Calculated properties

Q: What does LDA give for Fe3Au5 (P2/m, #10)?
A: The net spin moment is 1.04 μB per atom.

Q: What does PET-MAD-S 1.6 (machine-learned potential) give for BaAg2As2 (I4/mmm, #139)?
A: The mean atomic volume is 23.5 Å3/atom.
As measured, it has a volume of 23.02 Å³/atom (295 K, diffraction).

Q: What does PBE give for the (11-20) surface of CoCu (P-6m2) (8.6 Å film) (remark: doubtful)?
A: The DOS spin polarization near EF is -63.52 %.

Q: What does rev-vdW-DF2 give for a two-dimensional structure of SnPS3 (R-3, #148) (1 layer)?
A: The ionization energy is 5.97 eV.

Task: estimate the PBE result for the w-BN(11-20) surface (P63mc, #186) (7.6 Å film).
Answer: ionization energy 6.63 eV

Task: estimate the PBE result for Ga3Al2As3Sb2 (I-4m2, #119).
Answer: mean atomic volume 26.2 Å3/atom

Task: estimate the r²SCAN+D3(BJ)-ATM result for a two-dimensional structure of WVS4 (C2/m, #12) (1 layer).
Answer: density of states N(E) averaged over approximately EF ± 0.2 eV 0.437 states/eV per atom

Q: What does r2SCAN give for BaCaW2O8 (I-4)?
A: The speed of sound (shear waves, polycrystal) is 2.143 km s⁻¹ and the Debye temperature (elastic) is 290.1 K.

Q: What does r2SCAN give for SnSeS (Imma, #74)?
A: The unit cell dimension a is 7.471 Å, the lattice parameter b is 7.690 Å, the c is 10.62 Å, the volumetric mass density is 5.000 g/cc, the mean nearest-neighbour (NN) spacing is 2.630 Å and the shortest interatomic contact is 2.592 Å.

Task: estimate the PBEsol result for substitutional germanium on the phosphorus site (GeP) (4-fold site) in AlB2P2As (Cm, #8) (under +3% of biaxial strain in the (10-10) plane (on the ordered crystal's own axes), 1 in 8).
Answer: density of states N(E) averaged over approximately EF ± 0.4 eV 0.185 states/eV per atom

Task: estimate the MACE-MPA-0 (machine-learned potential) result for Ag2NbAsO6 (R32, #155) (remark: doubtful: it relaxed to a cell whose proportions differ from the given one's by over 8%).
Answer: ΔHf -1.10 eV/atom

Q: What does LDA give for Ti3Co3GeSi2 (P-62m, #189)?
A: The ΔHf is -0.80 eV/atom.

Task: estimate the PBEsol result for AlCo (P4/mmm) (remark: doubtful: the cell and its end members may not have kept one structure).
Answer: mixing energy relative to Al and Co in the Fm-3m structure -602.0 meV/atom

Q: What does optB88-vdW give for Sb substituting for Mg in InGaMgO4 (R3m) (1 in 4) (remark: doubtful: it includes the strain energy of another functional's geometry)?
A: The energy of substitution is 6.01 eV.

Task: estimate the MACE-MPA-0 (machine-learned potential) result for a neutral missing oxygen atom (VO) in SmOCl (P4/nmm, #129) (24-atom cell, from the pure elements).
Answer: formation energy E_f 6.76 eV

Task: estimate the MACE-MPA-0 (machine-learned potential) result for FeCo2Ni4 (R-3m).
Answer: stiffness matrix element C44 81.24 GPa

Task: estimate the LDA (VWN) result for a (0001) film of La (about 9 Å thick, with Ca for the outermost La) (remark: doubtful: the average over energy may be far from the value at the Fermi level itself, and can even change the other way).
Answer: density of states N(E) averaged over approximately EF ± 0.2 eV 2.454 states/eV per atom

Task: estimate the HSE06 result for substitutional zinc on the gallium site (ZnGa) (site 2 of 2) in YScGa4N6 (Cm, #8) (8.33% Zn).
Answer: theoretical largest gap near EF 3.196 eV, theoretical occupied-unoccupied gap 0.321 eV, net spin magnetisation per cell 1 Bohr magnetons and largest atomic spin magnetic moment 0.288 Bohr magnetons

Task: estimate the PBE result for neutral interstitial niobium (Nb_i) in Nb3S4 (P63/m, #176) (28-atom cell).
Answer: density of states N(E) averaged over approximately EF ± 0.4 eV 0.432 states/eV per atom

Q: What does PBEsol+D3(BJ) give for the (10-10) surface of wurtzite CdTe (P63mc) (8.1 Å film)?
A: The electron affinity (EA) is 4.07 eV.
In the lab, CdTe (zinc blende, F-43m) shows an electron affinity of 4.3 eV.

Task: estimate the PBEsol result for TaTi2C2Si (P3m1, #156).
Answer: density of states N(E) averaged over approximately EF ± 0.4 eV 0.328 states/eV per atom

Q: What does PBEsol give for MgCdZnO3 (Imm2, #44)?
A: The unit cell dimension a is 3.328 Å, the lattice parameter b is 3.338 Å, the c is 14.21 Å, the volumetric mass density is 5.263 g/cc, the mean nearest-neighbour (NN) spacing is 2.013 Å and the shortest interatomic contact is 1.977 Å.

Q: What does PBEsol give for a neutral missing titanium atom (VTi) in HfTiSi2 (Pmn21, #31) (32-atom cell)?
A: The density of states N(E) averaged over approximately EF ± 0.4 eV is 0.413 states/eV per atom.

Task: estimate the HSE06@PBE result for the CsCl-type RbCl(110) surface (13.7 Å film).
Answer: ionization energy 6.49 eV

Task: estimate the r2SCAN result for the FeNiB2(010) surface (P21/m, #11) (9.1 Å film) (remark: doubtful).
Answer: density of states N(E) averaged over approximately EF ± 0.2 eV 0.387 states/eV per atom

Q: What does PBE+D3(BJ) give for Cd2TeSe (P-4m2, #115)?
A: The Debye temperature (elastic) is 159.9 K.

Q: What does PET-OMat-S (machine-learned potential) give for the HfGa(11-20) surface (P-6m2, #187) (6.2 Å film)?
A: The γ_surf is 1.18 J/m2.

Task: estimate the PBEsol result for a neutral missing oxygen atom (VO) (6-fold site) in tetragonal SrTiO3 (40-atom cell) (remark: doubtful).
Answer: net spin magnetisation per cell 0.222 Bohr magnetons and largest atomic spin magnetic moment 0.013 Bohr magnetons

Task: estimate the PBEsol result for a neutral missing niobium atom (Va_Nb) in Nb2VSi6 (C222, #21) (36-atom cell, from the pure elements).
Answer: formation energy E_f 3.83 eV

Task: estimate the r2SCAN result for Pt2Al3 (P-3m1, #164).
Answer: density of states N(E) averaged over approximately EF ± 0.4 eV 0.174 states/eV per atom

Q: What does PBE give for a two-dimensional structure of Ge2TeS?
A: The ΔHf is -0.11 eV/atom.

Q: What does r2SCAN give for the FeNiB(110) surface (Fmmm, #69) (5.3 Å film)?
A: The net spin moment is 0.86 μB per atom.